Calculated properties

* Mo3Rh (Pm-3n): optB88-vdW average DOS within approximately ±0.4 eV of the Fermi level 1.192 states/eV per atom
* PtAu3 (P4/mmm), (110) surface, 8.1 Å film: r2SCAN surface energy γ 1.27 J/m2
* RuMoNb$_{3}$ (Cmcm), (110) slab, 8.7 Å slab: vdW-DF-cx average DOS within approximately ±0.2 eV of the Fermi level 0.830 states/eV per atom
* Si3CGe2 (Cm), neutral Si vacancy (site 1 of 3), 36-atom cell, from the pure elements: r2SCAN defect formation energy 3.65 eV
* L12 Ni$_{3}$Pt (Pm$\bar{3}$m): PBEsol lattice parameter a 3.601 angstrom; vs experimental value: a = 3.646 Å (295 K)
* Ga$_{2}$Pd$_{7}$Sc (I4/mmm): r²SCAN+SOC (remark: doubtful: it includes the strain energy of another functional's geometry) formation energy -0.69 eV per atom
* IrSnSe4 (C2/m), sheet, 2 layers: HSE06+D3(BJ) electron work function 6.15 eV
* V2Ni3 (Cmcm), (001) surface, 8.2 Å film: r2SCAN (remark: doubtful: it includes the strain energy of another functional's geometry) surface energy γ 2.47 J/m2
* Ga2Al3PAs4 (Imm2), (100) surface, 8.0 Å film: r2SCAN electron affinity χ 4.07 eV
* PtSnTiS$_{6}$ (R3), 2D sheet, 3L: HSEsol (remark: doubtful: the cells may differ in a second way, such as a distortion that only some of them made, so their differences needn't come from the stated change) calculated E$_{gap}$ 1.62 eV
* wolframite-type TaScO$_{4}$, tantalum-site rhenium, 1 in every 4 substituted: PBEsol (remark: doubtful: differences from other cells or methods may come from unequal k-meshes, smearings or other settings) maximum spin magnetic moment on a single atom 0.953 μ_B
* PtRhRuNb (Pmmm), neutral vacancy on the ruthenium sublattice, 32 atoms per supercell: LDA average DOS within approximately ±0.4 eV of the Fermi level 0.643 states/eV per atom
* Rh$_{9}$MoTa$_{2}$ (P4/mmm), neutral vacancy on the molybdenum sublattice, 48 atoms per supercell: PBEsol average DOS within approximately ±0.4 eV of the Fermi level 0.684 states/eV per atom
* Ga$_{7}$Pt$_{4}$Sr$_{3}$ (P$\bar{1}$), neutral vacancy on the platinum sublattice (5-fold site), supercell size: 28 atoms, reference: pure elements: PET-MAD-S 1.6 (machine-learned potential) defect formation energy 2.17 eV
* CoWZrSi$_{2}$ (I$\bar{4}$m2): BEEF-vdW (remark: doubtful: it includes the strain energy of another functional's geometry) formation energy -0.34 eV per atom
* ScOI (C2/m), sheet, 2 layers: r²SCAN+D3(BJ) IP 6.02 eV
* Ga$_{5}$InAsSb$_{5}$ (P2), neutral vacancy on the gallium sublattice (site 1 of 3), 24 atoms per supercell: HSE06 calculated width of the largest electronic gap close to E$_{F}$ 0.266 eV, calculated electronic gap between occupied and empty levels 0.000 eV
* Sn$_{2}$Hf$_{3}$Se$_{5}$Te$_{5}$ (P1), neutral vacancy on the tellurium sublattice (site 3 of 5), supercell size: 30 atoms, reference: pure elements: HSE06+D3(BJ) (remark: doubtful: it includes the strain energy of another functional's geometry) defect formation energy 2.85 eV
* SnRhSr (P4/nmm), neutral vacancy on the rhodium sublattice, 24 atoms per supercell: r2SCAN average outward displacement of the defect's nearest neighbors -0.158 angstrom, maximum atomic displacement in the host lattice 0.193 angstrom
* VO2 (Cmcm), (010) surface, 10.4 Å film: HSEsol (remark: doubtful: this k-mesh is coarse for a metal) IP 3.76 eV
* Os$_{6}$WCr (P$\bar{3}$m1): SG4 average volume per atom 13.8 A^3/atom
* Nb$_{2}$Sr$_{3}$O$_{8}$ (R$\bar{3}$m): PBEsol harmonic mean of the directional hole effective masses 2.161 m₀
* Ta$_{2}$Se$_{3}$ (P2$_{1}$/m), (110) slab, 5.9 Å slab: r²SCAN+SOC (remark: doubtful: it includes the strain energy of another functional's geometry) surface energy γ 0.34 J/m2
* Ge$_{4}$Si$_{11}$C (Cm), neutral vacancy on the silicon sublattice (site 2 of 11), supercell size: 32 atoms, reference: pure elements: PBEsol defect formation energy 2.56 eV